Calculated properties

## InGaO₃ [C2/m]
GGA-PBEsol results
atomic volume: 11.6 A^3/atom
expt.: InGaO3 (P63/mmc): volume = 11.42 Å³/atom (diffraction)

## AgZn [R-3m]
GGA-PBEsol results
atomic volume: 15.4 A^3/atom
expt.: AgZn (Pm-3m): volume = 15.72 Å³/atom (diffraction)